Nb2V3Al [R-3m] by DFT (PBEsol) -> average volume per atom 15 Å³/atom
tetragonal ZnCu₂Hf [P4/mmm, #123] by PET-MAD-S 1.6 (machine-learned potential) -> average volume per atom 15 Å³/atom
cubic InN by PET-OMat-S+D3(BJ) (machine-learned potential) -> average volume per atom 16 Å³/atom; vs measured: InN (P63mc): volume = 15.39 Å³/atom (diffraction)
Ta5Nb3Au2 [Amm2] by BEEF-vdW -> average volume per atom 18 Å³/atom
monoclinic ordered LiAlS₀.₅Se₁.₅ [C2, #5] by DFT-LDA -> average volume per atom 21 Å³/atom
monoclinic Ag₂CuAu₃ [C2/m, #12] by DFT (PBEsol) -> average volume per atom 16 Å³/atom
monoclinic ordered CsAuZnTe₀.₅Se₁.₅ [Cm, #8] by DFT (PBEsol) -> average volume per atom 29 Å³/atom
monoclinic As₂Se₃ [C2/m, #12], -0.5% uniaxial strain along [010] by HSE06+D3(BJ) -> average volume per atom 22 Å³/atom; vs measured: unstrained As2Se3 (C2/m): volume = 23.13 Å³/atom (diffraction)
tetragonal ZnZr₂Mg₂ [I4/mmm, #139] by HSE06 hybrid DFT -> average volume per atom 21 Å³/atom
rhombohedral ZnMgKBO₃Br₂ [R3, #146] by LDA+U -> average volume per atom 21 Å³/atom
8H-SiC, at 5 GPa by PET-OMat-S (machine-learned potential) -> average volume per atom 10 Å³/atom; vs measured: SiC (8-layer polytype, P63mc) at ambient pressure: volume = 10.34 Å³/atom (diffraction)
2H-WS2 [P63/mmc], -0.75% biaxial strain in the (0001) plane by rev-vdW-DF2 -> average volume per atom 18 Å³/atom; vs measured: unstrained WS2 (P63/mmc): volume = 17.68 Å³/atom (diffraction)